First-principles data

| crystal | space group | theory | mean atomic volume [Å3/atom] | observed |
|---|---|---|---|---|
| C18H12O14Yb2 | P-1, #2 | r2SCAN+rVV10 | 10.5 | volume = 10.81 Å³/atom (295 K, diffraction) |
| C4H14N2O6S2Zn | C2/c | r2SCAN+rVV10 | 9.7 | volume = 9.91 Å³/atom (296 K, diffraction) |
| CaNi2Zn3 | P6/mmm | r²SCAN | 15.4 | - |
| CaAu2Ga2 | I4/mmm, #139 | r²SCAN | 20.5 | - |
| La5FeRe3O16 | P-1 | r2SCAN+U | 13.0 | volume = 12.91 Å³/atom (diffraction) |
| Ca2Pd4InSi3 | P-4m2, #115 | r²SCAN | 18.5 | - |
| C18H18ClNOS | P-1 | r2SCAN+rVV10 | 9.7 | - |
| La2Pd5Si | I4mm | r²SCAN | 20.8 | - |
| SrCa2Au2 | P4/mbm, #127 | r²SCAN | 28.6 | - |
| Rb2CdGeI6 | R-3, #148 | r2SCAN+rVV10 | 39.8 | - |
| D03 Fe3Ge | - | r²SCAN | 11.9 | Fe3Ge (P63/mmc): volume = 12.21 Å³/atom (diffraction) |
| YHfSn | P4/nmm, #129 | r²SCAN | 25.8 | - |
| Ce2Co15Ga2 | R-3m | r²SCAN | 13.0 | - |
| Cd2Cr2O7 | P-1, #2 | r2SCAN+U | 12.8 | - |
| MnTaNbO6 | P2_12_12, #18 | r2SCAN+U | 11.8 | - |
| RhAsS4 | C2/m, #12 | r2SCAN+rVV10 | 19.2 | - |
| La2OCl3 | C2/m | r2SCAN+rVV10 | 25.3 | - |
| HfMoN | P4/nmm, #129 | r²SCAN | 13.1 | - |
| SrMgZn3 | P4_2/mmc, #131 | r²SCAN | 21.8 | - |
| C8H5Mn2NO8 | P-1, #2 | r2SCAN+rVV10 | 10.0 | - |
| Ni13As2 | P-1, #2 | r²SCAN | 11.0 | - |
| Rb3AgHg2Cl9 | P-3m1 | r2SCAN+rVV10 | 27.8 | - |
| CaIrInSn | Cmc2_1, #36 | r²SCAN | 22.3 | - |
| Sr3NiGa10 | Pmmm, #47 | r²SCAN | 21.1 | - |
| Ca3Pt7Cu2 | R-3m, #166 | r²SCAN | 17.8 | - |
| Ca2Pd4AlSn3 | P-4m2, #115 | r²SCAN | 21.4 | - |
| MgMnZn6 | Pmm2, #25 | r²SCAN | 14.8 | - |
| Rb2Cu3RhF12 | R-3m, #166 | r2SCAN+U | 15.6 | - |
| PuAs | Fm-3m | r2SCAN+rVV10 | 26.0 | - |
| Sr2AmNbO6 | P2_1/c, #14 | r²SCAN | 14.6 | - |
| V4Fe3Co | P4/mmm, #123 | r²SCAN | 12.4 | - |
| Sc3Te | P2_1/m, #11 | r²SCAN | 24.4 | - |